Computed values

crystal & symmetry & system & method & remark & result & measured \\
\hline
YAlO$_2$S & #99 & -1.2% biaxial strain in the (001) plane & PBE0 & - & onset energy of strong light absorption (abs. coeff. 10/μm) 6.251 eV; reflectance (589 nm) 11.51 %; index of refraction at 589 nm 2.027; 589 nm extinction coefficient 0.000; index of refraction at 193 nm 2.813; 193 nm extinction coefficient 0.308 & - \\
Sn$_5$HgSe$_6$ & #12 & - & r2SCAN & - & volume 27 Å3/atom & - \\
Ta$_5$Mn$_4$Co & #123 & - & HSE06 & - & density of states within about 0.2 eV of the Fermi energy 0.210 states/eV per atom; spin polarization near the Fermi level 22.60 %; maximum site-projected spin moment 1.874 μB & - \\
ZnGa$_2$Se$_4$ & #227 & -3% uniaxial strain along [110] & HSE06 & - & density ρ 5.699 g/cm3; mean NN distance 2.494 angstrom; shortest Ga–X distance (X in the first shell) 2.551 angstrom; longest Ga–neighbour distance in the first coordination sphere 2.629 angstrom; average transverse strain 0.961 % & unstrained ZnGa2Se4 (defect chalcopyrite (uncertain)): density 5.21 g/cm³ \\
BaPb2GaO4F & I4/mcm & - & PBEsol & - & electron effective mass m* 0.31 m0 & - \\
Al$_2$Sn$_2$O$_7$ & #15 & - & PBEsol & - & volume 13 Å3/atom & - \\
C$_6$H$_8$I$_4$Hg$_2$N$_2$ & #2 & - & r²SCAN+D4 & - & E$_{form}$ -0.2 eV/atom & - \\
Heusler TiFe$_2$Ga & - & +1.5% biaxial strain in the (001) plane & LDA (VWN) & - & calculated band-gap energy 0.0 eV & - \\
NbMo$_3$Se$_7$Te & #156 & -1% biaxial strain in the (0001) plane & LDA & - & calculated band-gap energy 0.0 eV & - \\
Pd5Ag4 & I4/m & - & PBEsol+DMFT & - & largest persistent d-electron local moment in the paramagnet 0.066 μB; largest instantaneous d-electron local moment 0.669 μB; QP mass enhancement 1.098 & - \\
Mo$_5$V & #12 & - & MACE-MPA-0 (machine-learned potential) & - & E$_{form}$ -0.1 eV/atom & - \\
CsCuF$_6$ & #148 & - & r2SCAN & doubtful & electron effective mass m* 3.82 m0 & - \\
TaRh$_5$ & #65 & - & PBEsol+DMFT & - & largest persistent d-electron local moment in the paramagnet 0.099 μB; largest instantaneous d-electron local moment 1.283 μB; QP mass enhancement 1.173 & - \\
Ga$_7$AlS$_8$ & #156 & +2% biaxial strain in the (0001) plane, other dimensions held & rVV10 & - & electron effective mass m* 0.18 m0 & - \\
IrAgPtNiAl$_4$ & #47 & - & PBEsol & - & compression modulus 174 GPa & - \\
PtC$_2$O$_4$ & #14 & - & rev-vdW-DF2 & - & onset energy of strong light absorption (abs. coeff. 10/μm) 1.586 eV; reflectance (589 nm) 22.34 %; index of refraction at 589 nm 2.142; 589 nm extinction coefficient 1.077; index of refraction at 193 nm 1.723; 193 nm extinction coefficient 0.549 & - \\
Pt$_3$S$_3$TeSe$_2$ & #8 & - & r2SCAN & - & calculated band-gap energy 0.0 eV & - \\
CoPd$_2$PtNi$_4$ & #123 & - & PBEsol & - & density ρ 11.97 g/cm3; mean NN distance 2.543 angstrom; a-axis lattice constant 3.704 angstrom; cell parameter along the c axis 7.095 angstrom; mean distance d$_{avg}$ of the 12 nearest atoms from the Co site 2.554 angstrom & - \\
Tb2O3 & P-3m1 & -1% biaxial strain in the (0001) plane & PBEsol & doubtful: the cells may be in different spin or electronic states, so their differences needn't come from the stated change & volume 13 Å3/atom & unstrained Tb2O3 (C2/m): volume 14.19 Å³/atom (diffraction) \\
CrCo$_2$ & #63 & - & PBEsol & - & elastic-constant Debye temperature T$_D$ 629.5 K & - \\
SnGeSSe$_3$ & #156 & +1.6% biaxial strain in the (0001) plane & HSE12s & - & calculated band-gap energy 0.7 eV & - \\
Na2UF8 & I4/mmm & +3.6% biaxial strain in the (001) plane & r2SCAN & - & calculated minimum direct band gap 3.214 eV & - \\
HgSb$_2$SeSCl$_2$ & #8 & - & PBEsol & - & volume 27 Å3/atom & - \\
Cu$_2$CdSnSeS$_3$ & #1 & - & r2SCAN & doubtful: the gap is so narrow that the bands may be inverted & electron effective mass m* 0.06 m0 & - \\